[DFT-r2SCAN] ZnMoN2 [P63mc, #186], (10-10) surface: specific surface energy = 2.6 J m⁻²
[DFT-r2SCAN] tetragonal pentatantalum trisilicide, neutral tantalum monovacancy, Ta-rich chemical potentials: formation energy = 2.5 eV
[DFT-r2SCAN] Li2Pt2Ti2O9 [P-1] (remark: with most of the surface rearranged): elongation of the equilibrium crystal habit = 1.19, equilibrium crystal shape (ECS) flatness = 1.08, dominant facet family's share of the equilibrium crystal shape (ECS) area = 18 %, Wulff-averaged surface energy = 1.05 J m⁻², formation energy at a particle size of 5 nm = -1.869 eV atom⁻¹, equilibrium crystal shape (ECS) sphericity Ψ = 0.90
[DFT-r2SCAN] strontium tetrafluoroberyllate [P21/c, #14]: rigidity modulus = 27 GPa, Young's modulus of elasticity = 70 GPa
[r2SCAN+D4] Ga6ThTe8 [P63/mmc, #194]: volumetric mass density = 5.77 g/cc, decomposition energy (negative if stable) = 64 meV per atom
[DFT-r2SCAN] Ba3Au(PF6)8 [Fmm2, #42], (113) surface (remark: perhaps lowered by a distortion): specific surface energy = 0.1 J m⁻²
[DFT-r2SCAN] MnPdAu [P1, #1], (1-20) surface: specific surface energy = 1.3 J m⁻²
[DFT-r2SCAN] IrAl2 [Fm-3m, #225]: rigidity modulus = 46 GPa, Young's modulus of elasticity = 126 GPa
[RPBE] Ti2TaC3 [Immm, #71], slab: large: E_ads(H) from RPBE = -0.08 eV
[DFT-HSE06] InAlO3 [R3m]: computed smallest valence-to-conduction band separation at the same k-point = 4.18 eV, computed band gap with SOC = 3.93 eV
[DFT-r2SCAN] Ti3Ni2Zn [Fd-3m, #227] (remark: the magnetic order is undecided): net magnetization = 0.1 μ_B/atom
[DFT-r2SCAN] aluminium tetraoxycarbide [Cc, #9]: cell volume per atom = 12 Å3/atom [observed: Al4CO4 (Cmc21): volume 12.46 Å³/atom (diffraction)]
[DFT-r2SCAN] Sr2LaAlO5 [Ima2, #46]: cell volume per atom = 14 Å3/atom
[DFT-r2SCAN] Ba2BiV3O11 [P21/c, #14]: ΔHf = -2.7 eV atom⁻¹
[r2SCAN+rVV10] Tb5Ag2Sb [I4/mcm, #140]: lowest plasma frequency ωp along any direction = 2.23 eV, largest principal plasma frequency = 2.24 eV, ωp,a = 2.24 eV, ωp,b = 2.24 eV, plasma frequency ωp along c = 2.23 eV, rms group velocity of electrons at the Fermi energy = 2.44 10⁵ m/s
[DFT-r2SCAN] Ba2CuGaS4 [I-4, #82], (100) surface: specific surface energy = 0.4 J m⁻²